Within DFT (r2SCAN), triclinic Y4Zr3O12 (P-1, no. 2) is found to have a position of the strongest Raman peak of 437 cm⁻¹, a percent area of the most intense Raman band of 8, a Raman efficiency of the strongest peak of 35 ×10⁻⁹ per cm per sr, a Raman efficiency summed over all modes of 420 ×10⁻⁹ per cm per sr and an average electronic contribution to the dielectric constant of 4.21. Li4Be3(PO4)3Cl (P-43n) was studied in DFT (r2SCAN), where its position of the strongest Raman peak equals 1004 cm⁻¹, its percent area of the most intense Raman band equals 51, its Raman efficiency of the strongest peak equals 31 ×10⁻⁹ per cm per sr, its Raman efficiency summed over all modes equals 60 ×10⁻⁹ per cm per sr and its average electronic contribution to the dielectric constant equals 2.41. Within DFT (r2SCAN), orthorhombic BiGaO3 (Pcca, no. 54) is found to have a position of the strongest Raman peak of 124 cm⁻¹, a percent area of the most intense Raman band of 45, a Raman efficiency of the strongest peak of 450 ×10⁻⁹ per cm per sr, a Raman efficiency summed over all modes of 1000 ×10⁻⁹ per cm per sr and an average electronic contribution to the dielectric constant of 4.77. tetragonal YAgTe2 (P-421m, no. 113) was studied in r2SCAN+rVV10 and r2SCAN, where its position of the strongest Raman peak equals 149 cm⁻¹, its percent area of the most intense Raman band equals 44, its Raman efficiency of the strongest peak equals 2300 ×10⁻⁹ per cm per sr, its Raman efficiency summed over all modes equals 5100 ×10⁻⁹ per cm per sr and its average electronic contribution to the dielectric constant equals 9.74. Within DFT (r2SCAN), orthorhombic Y2Ti2O7 (Cmc21, no. 36) is found to have a position of the strongest Raman peak of 888 cm⁻¹, a percent area of the most intense Raman band of 9, a Raman efficiency of the strongest peak of 170 ×10⁻⁹ per cm per sr, a Raman efficiency summed over all modes of 1900 ×10⁻⁹ per cm per sr and an average electronic contribution to the dielectric constant of 4.81. natrolite (Na2Al2Si3O10·2H2O) was studied in DFT (r2SCAN), where its position of the strongest Raman peak equals 3467 cm⁻¹, its percent area of the most intense Raman band equals 15, its Raman efficiency of the strongest peak equals 14 ×10⁻⁹ per cm per sr, its Raman efficiency summed over all modes equals 90 ×10⁻⁹ per cm per sr and its average electronic contribution to the dielectric constant equals 2.20. rhombohedral Sc(H2PO4)3 (R3c, no. 161) was studied in DFT (r2SCAN), where its position of the strongest Raman peak equals 3380 cm⁻¹, its percent area of the most intense Raman band equals 12, its Raman efficiency of the strongest peak equals 27 ×10⁻⁹ per cm per sr, its Raman efficiency summed over all modes equals 230 ×10⁻⁹ per cm per sr and its average electronic contribution to the dielectric constant equals 2.33. Within DFT (r2SCAN), orthorhombic TeO2 (Ima2, no. 46) is found to have a position of the strongest Raman peak of 787 cm⁻¹, a percent area of the most intense Raman band of 19, a Raman efficiency of the strongest peak of 390 ×10⁻⁹ per cm per sr, a Raman efficiency summed over all modes of 2000 ×10⁻⁹ per cm per sr and an average electronic contribution to the dielectric constant of 4.47. When TeO2 (alpha, tetragonal paratellurite, P41212) is measured, the electronic permittivity is 5.38 (single crystal, along c, 300 K, FT-IR reflectance). Within DFT (r2SCAN), orthorhombic Ba4InSbO8 (Cmmm, no. 65) is found to have a position of the strongest Raman peak of 528 cm⁻¹, a percent area of the most intense Raman band of 43, a Raman efficiency of the strongest peak of 140 ×10⁻⁹ per cm per sr, a Raman efficiency summed over all modes of 330 ×10⁻⁹ per cm per sr and an average electronic contribution to the dielectric constant of 3.97. Within DFT (r2SCAN), triclinic IrSi3As2 (P1, no. 1) is found to have a position of the strongest Raman peak of 518 cm⁻¹, a percent area of the most intense Raman band of 17, a Raman efficiency of the strongest peak of 10000 ×10⁻⁹ per cm per sr, a Raman efficiency summed over all modes of 60000 ×10⁻⁹ per cm per sr and an average electronic contribution to the dielectric constant of 17.09. InAsS4 (I-4) was studied in r2SCAN+rVV10 and r2SCAN, where its position of the strongest Raman peak equals 272 cm⁻¹, its percent area of the most intense Raman band equals 28, its Raman efficiency of the strongest peak equals 2600 ×10⁻⁹ per cm per sr, its Raman efficiency summed over all modes equals 9100 ×10⁻⁹ per cm per sr and its average electronic contribution to the dielectric constant equals 5.52. Within DFT (r2SCAN), Bi2ZnB2O7 (Pba2) is found to have a position of the strongest Raman peak of 77 cm⁻¹, a percent area of the most intense Raman band of 14, a Raman efficiency of the strongest peak of 120 ×10⁻⁹ per cm per sr, a Raman efficiency summed over all modes of 880 ×10⁻⁹ per cm per sr and an average electronic contribution to the dielectric constant of 4.27.